Simulation summary

With DFT-PBE, we obtain for CoSnO3 (space group R-3) a largest spin moment on one atom of 2.568 μB.
Calculations on Mg4MnO5 (space group R-3m) (uniaxial strain ε = -1.6% along [0001]) with PBEsol+U yield a largest spin moment on one atom of 4.635 μB.
Calculations on Na4V2O7 (space group C2/m) with PBE+U yield a largest spin moment on one atom of 0.000 μB.
With DFT-PBE, we obtain for NiMn (space group P4/mmm) a largest spin moment on one atom of 2.783 μB.
With DFT-r2SCAN, we obtain for NaNiSi3O8 (space group P-1) a largest spin moment on one atom of 2.020 μB.
Calculations on Ni4Ag3Sn11 (space group Amm2) with DFT-PBE yield a largest spin moment on one atom of 0.000 μB.
Measurements on NaFeO2 (β, Pna21) find an ordered moment of 4.2 μB (for Fe, 290 K). With DFT-HSE06, we obtain for NaFeO2 (space group R-3m) (spins alternating (11-20) planes) a largest spin moment on one atom of 0.913 μB.
Calculations on Nb6Cr3Ni3C2 (space group Imm2) with DFT-PBE yield a largest spin moment on one atom of 0.000 μB.
With DFT-r2SCAN, we obtain for RbCd4VO7 (space group P63mc) a largest spin moment on one atom of 0.000 μB.
Calculations on Cr4Cu3O8 (space group P-1) with DFT-r2SCAN yield a largest spin moment on one atom of 3.510 μB.
Calculations on CaFe2Si2O8 (space group P-3c1) with DFT-r2SCAN yield a largest spin moment on one atom of 4.070 μB.
With DFT-PBE, we obtain for AsFeNi2O6 (space group R3) a largest spin moment on one atom of 1.454 μB.
With DFT-r2SCAN, we obtain for NiAlF5 (space group C2/m) (+0.8% biaxial strain in the (001) plane) a largest spin moment on one atom of 1.802 μB.
Calculations on NaCrO2 (space group C2/m) with revPBE yield a largest spin moment on one atom of 2.336 μB.
With HSEsol, we obtain for Mn4O3S3 (space group R32) (-1.5% biaxial strain in the (0001) plane) a largest spin moment on one atom of 4.382 μB.
Calculations on K2NiAlF7 (space group Imma) with DFT-r2SCAN yield a largest spin moment on one atom of 1.780 μB.
With PBE0, we obtain for RbK2Mn2F7 (space group I4/mmm) (ε_biax = +1.5% in the (001) plane, all other strains zero) (remark: not the ground state) a largest spin moment on one atom of 4.246 μB.
Experimentally, unstrained CuMnO2 (C2/m) has an ordered moment of 3.03 μB (for Mn, 4 K, neutron powder diffraction). With DFT-HSE06, we obtain for CuMnO2 (space group C2/m) (+3.6% shear strain between [001] and [010]) (remark: not the ground state) a largest spin moment on one atom of 3.349 μB.
With PBEsol+U, we obtain for VAlS3 (space group R32) a largest spin moment on one atom of 1.957 μB.
With PBE+U, we obtain for CoNiZn8O10 (space group Cm) a largest spin moment on one atom of 2.700 μB.
With DFT-r2SCAN, we obtain for CuIn2SnO6 (space group P-6m2) (pressurized to 5 GPa) a largest spin moment on one atom of 0.712 μB.
Calculations on K2SrMn2F8 (space group R-3m) with PBE+U yield a largest spin moment on one atom of 4.620 μB.
Calculations on La2FeAlO6 (space group P4/mmm) with r²SCAN+rVV10 (remark: doubtful) yield a largest spin moment on one atom of 2.185 μB.
Measurements on unstrained Mn2V2O7 (alpha, triclinic, P-1) find an ordered moment of 5.19 μB (single crystal, for Mn, 4 K, single-crystal neutron diffraction refinement). With DFT-r2SCAN, we obtain for β-Mn2V2O7 (ε_biax = +3% in the (100) plane, all other strains zero) a largest spin moment on one atom of 4.438 μB, an energy relative to the unstrained cell of 16.82 meV/atom and a mean in-plane stress, positive in tension of 6.917 GPa.
With PBE+U, we obtain for K4CdMn3F12 (space group Cmmm) a largest spin moment on one atom of 4.670 μB.
With DFT-PBE, we obtain for ScAu2FeO4 (space group C2/m) a largest spin moment on one atom of 3.815 μB.
With DFT-r2SCAN, we obtain for Sr4MnSn3O12 (space group P4/mmm) a largest spin moment on one atom of 3.030 μB.
With DFT-PBEsol, we obtain for a two-dimensional crystal of CdNi2Br6 (uniaxial strain of +1% in the sheet plane, transverse to the shortest primitive vector) a largest spin moment on one atom of 1.341 μB, an energy relative to the unstrained cell of 0.390 meV/atom and a uniaxial stress, positive in tension of 0.392 N/m.
Calculations on GdNi4Pb2 (space group I4/mcm) with PBE+U yield a largest spin moment on one atom of 6.940 μB.
With DFT-PBE, we obtain for Ca2LaRuO6 (space group R-3) (on the lattice of Sr2LaRuO6) a largest spin moment on one atom of 1.581 μB.
Calculations on MnNbI6 (space group P-31m) with DFT-PBE yield a largest spin moment on one atom of 4.455 μB.
With PBE+U, we obtain for GdOsB2 (space group Pnma) a largest spin moment on one atom of 6.890 μB.